DFT results

crystal & symmetry & functional & volume at 300 K with vibrations by r2SCAN [Å³ per atom] & measured \\
\hline
FeOsSi2 (iron osmium silicide) & P21, monoclinic & r2SCAN, at 300 K with vibrations & 12.53 & - \\
rock-salt MgS & Fm-3m & r2SCAN+rVV10, at 300 K with vibrations & 17.77 & volume 17.61 Å³/atom (diffraction) \\
fcc Ir & - & r2SCAN, at 300 K with vibrations & 14.29 & volume 14.15 Å³/atom (diffraction) \\
cubic Laves phase LaAl2 & Fd-3m, cubic & r2SCAN+rVV10, at 300 K with vibrations & 22.49 & - \\
Ba3Al10TiO20 (barium aluminum titanium oxide) & C2/m, monoclinic & r2SCAN, at 300 K with vibrations & 12.52 & - \\
Cr4GeS8 & F-43m, cubic & r2SCAN, at 300 K with vibrations & 18.67 & - \\
Zn2CoTa2O8 (zinc cobalt tantalum oxide) & C2/c, monoclinic & r2SCAN, at 300 K with vibrations & 12.30 & - \\
GaCr4Te8 & F-43m & r2SCAN, at 300 K with vibrations & 28.14 & - \\
MgSb4O9 & P2/c, monoclinic & r2SCAN, at 300 K with vibrations & 13.38 & - \\
chalcopyrite CdSnP2 & I-42d & r2SCAN, at 300 K with vibrations & 25.69 & - \\
Lu2RuCu3Si4 & P-4m2 & r2SCAN, at 300 K with vibrations & 15.40 & - \\
Mg5Pd10Si16 (magnesium palladium silicide) & F-43m, cubic & r2SCAN, at 300 K with vibrations & 16.24 & volume 16.09 Å³/atom (diffraction) \\
BaSi6N8 & Imm2, orthorhombic & r2SCAN, at 300 K with vibrations & 12.08 & - \\
KAlTe2 (potassium aluminum telluride) & I4/mcm, tetragonal & r2SCAN, at 300 K with vibrations & 33.58 & - \\
Ni6Al2B (nickel aluminum boride) & Fm-3m, cubic & r2SCAN, at 300 K with vibrations & 10.75 & - \\
KLi3TiO4 (potassium lithium titanium oxide) & P-1, triclinic & r2SCAN, at 300 K with vibrations & 12.01 & - \\